Simulation summary

[r2SCAN+U] CrO4Zr (space group I41/amd): volume = 9.8 Å³/atom
[r²SCAN] N3TaZn2 (space group Cmc21): volume = 12.6 Å³/atom
[HSE] ScInTe2 (space group R-3m): volume = 31.0 Å³/atom
[r²SCAN] Ta4Ir5 (space group Immm): volume = 15.8 Å³/atom
[r²SCAN] Ag2RuF6 (space group C2/m): volume = 14.7 Å³/atom
[r2SCAN+rVV10] TaNbW (space group Fmm2): volume = 17.1 Å³/atom
[r²SCAN] chalcopyrite As2SnZn: volume = 25.3 Å³/atom; vs observed: volume = 25.04 Å³/atom (diffraction)
[r²SCAN] NbW (space group Cmmm): volume = 16.8 Å³/atom
[r2SCAN+rVV10] O2Sn (space group Fdd2): volume = 19.8 Å³/atom; vs observed: O2Sn (P42/mnm): volume = 11.92 Å³/atom (diffraction)
[r²SCAN] HfS4Sc2 (space group Cmmm): volume = 19.7 Å³/atom
[r²SCAN] MoN3Y (space group Pna21): volume = 12.2 Å³/atom
[r²SCAN] Gd2GeO5 (space group P21/c): volume = 13.7 Å³/atom
[r²SCAN] Pd3Zn4 (space group Immm): volume = 13.9 Å³/atom
[r²SCAN] Al2HfZn (space group Cmcm): volume = 16.7 Å³/atom
[r²SCAN] Cd2S3Zn (space group Cmc21): volume = 23.2 Å³/atom
[r²SCAN] Co4Ga3Ge (space group Im-3m): volume = 11.7 Å³/atom